Computed values

formula & symmetry & case & measured & method & calculated band gap [eV] \\
\hline
(110)-oriented zincblende GaP surface & - & film thickness 7.7 Å & bulk GaP (cubic, F-43m): band gap = 2.26 eV (300 K) & revPBE & 1.28 \\
cubic BaCl2 & - & - & - & HSE06@PBE & 6.80 \\
Ti2AlKO6 & Amm2, no. 38 & - & - & LDA & 2.91 \\
ilmenite SnCdO3 & - & - & band gap = 3.07 eV (ilmenite) & vdW-DF-cx & 1.08 \\
AlSb & F-43m & (110) surface, 6.6 Å film & bulk AlSb (sphalerite, F-43m): band gap = 1.6 eV (298 K) & rSCAN & 0.19 \\
stishovite (SiO2) & P42/mnm, no. 136 & (100) face, film thickness 10.5 Å & bulk SiO2 (P42/mnm): optical gap = 8.75 eV (single crystal, 290 K, optical absorption threshold) & PBEsol & 4.57 \\
CsNa2BO3 & Pmmn & - & - & HSE06@PBE & 4.98 \\
(11-20)-oriented wurtzite InP surface & P63mc, no. 186 & film thickness 6.3 Å & InP (P63mc): band gap = 1.42 eV (nanostructure, 300 K, photoluminescence) & HSE06@PBE & 1.90 \\